Within PET-OMat-S (machine-learned potential), IrNiRuSi₆ (space group Imm2) (remark: without LO-TO splitting) is found to have a highest zone-center phonon of 377 cm-1.
CdTe₂Zn (space group P4̄m2) (+1.2% (110) biaxial strain) was studied in PET-OMat-S (machine-learned potential) (remark: without LO-TO splitting), where its highest zone-center phonon equals 161 cm-1.
Within DFT-PBEsol, Al4SbAs3 (space group P-43m) (+1.5% biaxial strain in the (001) plane) (remark: without LO-TO splitting) is found to have a highest zone-center phonon of 382 cm-1.
Within PET-OMat-S (machine-learned potential), Al₂Ba (space group Fd3̄m) (remark: without LO-TO splitting) is found to have a highest zone-center phonon of 205 cm-1.
Cd₂HgS₂Se (space group P3m1) was studied in DFT-PBE (remark: without LO-TO splitting), where its highest zone-center phonon equals 271 cm-1.
Within PET-OMat-S (machine-learned potential), AsNiS (space group Immm) (remark: without LO-TO splitting) is found to have a highest zone-center phonon of 344 cm-1.
Within DFT-PBE, CsCl-type CdSr (remark: without LO-TO splitting) is found to have a highest zone-center phonon of 100 cm-1.
SnPtTe4 (space group C2/m) was studied in PBE+D3(BJ) (remark: without LO-TO splitting), where its highest zone-center phonon equals 162 cm-1.
Within DFT (LDA), SSeSn₃Te (space group P3m1) (remark: without LO-TO splitting) is found to have a highest zone-center phonon of 200 cm-1.
tausonite (O₃SrTi) was studied in DFT-PBEsol (remark: without LO-TO splitting), where its highest zone-center phonon equals 535 cm-1. When it is measured, the highest zone-centre phonon is 546 cm⁻¹ (cubic perovskite, earlier experimental reports).
Within PET-MAD-S 1.6 (machine-learned potential), Ag₄CaPSb (space group R3m) (remark: without LO-TO splitting) is found to have a highest zone-center phonon of 216 cm-1.
BiNb (space group I4₁md) (+1.6% (001) biaxial strain) was studied in DFT-PBE (remark: without LO-TO splitting), where its highest zone-center phonon equals 193 cm-1.
Within DFT-PBEsol, GaIn₅P₆ (space group P31m) (remark: without LO-TO splitting) is found to have a highest zone-center phonon of 348 cm-1.
Within DFT-PBEsol, O₄SiSn (space group Cmmm) (+2.4% (001) biaxial strain) (remark: without LO-TO splitting) is found to have a highest zone-center phonon of 781 cm-1.
AuLaSi (space group I4₁md) was studied in SevenNet-0 (machine-learned potential) (remark: without LO-TO splitting), where its highest zone-center phonon equals 284 cm-1.
Br₆Cs₂CuY (space group Fm3̄m) was studied in DFT-PBE (remark: without LO-TO splitting), where its highest zone-center phonon equals 184 cm-1.
Within PET-OMat-S (machine-learned potential), AuNi₂PtSi₂ (space group P3m1) (remark: without LO-TO splitting) is found to have a highest zone-center phonon of 373 cm-1.
Within DFT-PBE, KAlF4 (space group I-4m2) (+3% shear strain between [100] and [001]) (remark: without LO-TO splitting) is found to have a highest zone-center phonon of 760 cm-1.
anti-CdCl2-type Cs₂O (space group R3̄m) (-1.5% (0001) biaxial strain) was studied in DFT-PBEsol (remark: without LO-TO splitting), where its highest zone-center phonon equals 299 cm-1.
cubic BP was studied in DFT-r2SCAN (remark: without LO-TO splitting), where its highest zone-center phonon equals 820 cm-1. As measured, it has a highest zone-centre phonon of 794 cm⁻¹ (zinc blende, 300 K, Raman scattering).
Al₃Ga₅N₈ (space group P3m1) was studied in DFT-PBE (remark: without LO-TO splitting), where its highest zone-center phonon equals 787 cm-1.
Within DFT-PBE, Nb₃Ta (space group Fm3̄m) (remark: without LO-TO splitting) is found to have a highest zone-center phonon of 200 cm-1.
AuBiCuSn (space group P3m1) was studied in PET-MAD-S 1.6 (machine-learned potential) (remark: without LO-TO splitting), where its highest zone-center phonon equals 184 cm-1.
Within DFT-PBE, BMgNaO₃ (space group C2/c) (+1% [100] uniaxial strain, lateral dimensions fixed) (remark: without LO-TO splitting) is found to have a highest zone-center phonon of 1208 cm-1.
Within DFT-PBE, NaTlZn2F6 (space group Pmm2) (remark: without LO-TO splitting) is found to have a highest zone-center phonon of 468 cm-1.
MoNbS₄ (space group P6̄m2) was studied in PBE+D3(BJ) (remark: without LO-TO splitting), where its highest zone-center phonon equals 445 cm-1.
Se₂Sn₃Te (space group P3̄m1) (+0.75% (0001) biaxial strain) was studied in DFT-PBE (remark: without LO-TO splitting), where its highest zone-center phonon equals 144 cm-1.
Ga₃PSb₂ (space group I4̄m2) (in the In₃PSb₂ lattice) was studied in DFT-PBE (remark: without LO-TO splitting), where its highest zone-center phonon equals 237 cm-1.
Within Stillinger-Weber (force field), CdZnSSe (space group P3m1) (remark: without LO-TO splitting) is found to have a highest zone-center phonon of 425 cm-1.
Within DFT-PBEsol, Al₂BaO₆Zr (space group P4/mmm) (remark: without LO-TO splitting) is found to have a highest zone-center phonon of 848 cm-1.
Within AM05, rutile TiO2 (space group P42/mnm) (+1% biaxial strain in the (001) plane) (remark: without LO-TO splitting) is found to have a highest zone-center phonon of 771 cm-1. When unstrained TiO2 (rutile, P42/mnm) is measured, the highest zone-centre phonon is 826 cm⁻¹ (Raman).
S₅Se₃Zn₈ (space group P3m1) was studied in PET-MAD-S 1.6 (machine-learned potential) (remark: without LO-TO splitting), where its highest zone-center phonon equals 336 cm-1.